monoclinic Mo<sub>3</sub>WTaS<sub>10</sub> in Cm, no. 8 by r²SCAN (remark: doubtful: it includes the strain energy of another functional's geometry) -> energy of formation -1.02 eV per atom
NiAgCu2Al6 in P3m1 by PBEsol -> energy of formation -0.25 eV per atom
rhombohedral RbBS<sub>2</sub> in R-3c, no. 167 by PET-OMAD-S (machine-learned potential) -> energy of formation -0.88 eV per atom
monoclinic AlCsSe<sub>2</sub> in C2/c, no. 15 by PBEsol -> energy of formation -1.17 eV per atom
triclinic AuK<sub>2</sub>I<sub>2</sub>Br<sub>3</sub> in P1, no. 1 by HSE06 -> energy of formation -1.02 eV per atom
orthorhombic BiSn<sub>3</sub>Au<sub>6</sub> in Cmc2<sub>1</sub>, no. 36 by HSE06 (remark: doubtful: it includes the strain energy of another functional's geometry) -> energy of formation 0.00 eV per atom
Ra2LuSbO6 in Fm-3m by HSE06 -> energy of formation -2.67 eV per atom
SrAgIn2 in R-3m by LDA (remark: doubtful: it includes the strain energy of another functional's geometry) -> energy of formation -0.31 eV per atom
trigonal lutetium(III) hydride by r²SCAN -> energy of formation -0.69 eV per atom
rhombohedral Pb<sub>3</sub>MgS<sub>4</sub> in R-3m, no. 166 by r²SCAN -> energy of formation -0.87 eV per atom
monoclinic Bi<sub>2</sub>Sb<sub>2</sub>S<sub>3</sub>Te<sub>3</sub> in Pm, no. 6, sheet, 1-layer by HSE06+D3(BJ) (remark: doubtful: it includes the strain energy of another functional's geometry) -> energy of formation -0.16 eV per atom
Nb3VAu2 in Amm2 by PET-OMat-S (machine-learned potential) -> energy of formation -0.08 eV per atom
monoclinic Cd<sub>2</sub>Pb<sub>8</sub>Te<sub>3</sub>SSe<sub>6</sub> in Pm, no. 6 by r²SCAN (remark: doubtful: it includes the strain energy of another functional's geometry) -> energy of formation -0.59 eV per atom
orthorhombic AgCa<sub>2</sub>N in Cmcm, no. 63 by r2SCAN+D3(BJ) -> energy of formation -0.74 eV per atom
orthorhombic AlGaSb<sub>2</sub> in C222, no. 21 by N12 -> energy of formation 0.01 eV per atom
Ta2W4Ga5B3 in C2 by PBEsol -> energy of formation 0.14 eV per atom
delafossite copper(I) gallium oxide by r2SCAN+D4 -> energy of formation -1.54 eV per atom
hexagonal Au<sub>2</sub>ScMg in P6<sub>3</sub>/mmc, no. 194 by PBEsol -> energy of formation -0.71 eV per atom
MgNi in P63/mmc by PBEsol -> energy of formation -0.13 eV per atom
Hf3Se4 in C2/m by PBEsol -> energy of formation -1.23 eV per atom
tetragonal NbTiSe in P4/nmm, no. 129, sheet, 1-layer by MS-B86bl (remark: doubtful: it includes the strain energy of another functional's geometry) -> energy of formation -0.76 eV per atom
hexagonal Ga<sub>2</sub>Ti<sub>6</sub>As in P-62m, no. 189 by revTPSS (remark: doubtful: it includes the strain energy of another functional's geometry) -> energy of formation -0.63 eV per atom
rhombohedral In<sub>6</sub>Ag<sub>3</sub>Au<sub>3</sub>Ni<sub>2</sub>Cu in R3, no. 146 by GAM (remark: doubtful: it includes the strain energy of another functional's geometry) -> energy of formation 0.08 eV per atom
TlAt in Fm-3m by r2SCAN+rVV10+SOC -> energy of formation -0.42 eV per atom
monoclinic Mo<sub>4</sub>S<sub>2</sub>Te<sub>3</sub>Se<sub>3</sub> in Pm, no. 6 by PET-OMat-S (machine-learned potential) (remark: doubtful: it includes the strain energy of another functional's geometry) -> energy of formation -0.55 eV per atom
orthorhombic WTaZrHfSi<sub>2</sub> in Pmn2<sub>1</sub>, no. 31 by MACE-MPA-0 (machine-learned potential) -> energy of formation -0.69 eV per atom
trigonal Bi<sub>2</sub>UO<sub>6</sub> in P-3m1, no. 164 by PBEsol -> energy of formation -2.08 eV per atom
ZnAg in Fd-3m by HSE06 -> energy of formation -0.04 eV per atom [experiment: ZnAg (Pm-3m): formation enthalpy = -13 kJ/mol]
monoclinic TlBeCl<sub>3</sub> in C2/m, no. 12 by HSE06 -> energy of formation -1.40 eV per atom
orthorhombic Y<sub>4</sub>As<sub>2</sub>PSb in Cmmm, no. 65 by HSE06 (remark: doubtful: it includes the strain energy of another functional's geometry) -> energy of formation -1.70 eV per atom
monoclinic TiZr<sub>2</sub>S<sub>6</sub> in C2/m, no. 12, sheet, 1-layer by LDA (remark: doubtful: it includes the strain energy of another functional's geometry) -> energy of formation -1.55 eV per atom
monoclinic Ag<sub>2</sub>RbCsS<sub>6</sub> in C2, no. 5 by PET-OMat-S+D3(BJ) (machine-learned potential) -> energy of formation -0.53 eV per atom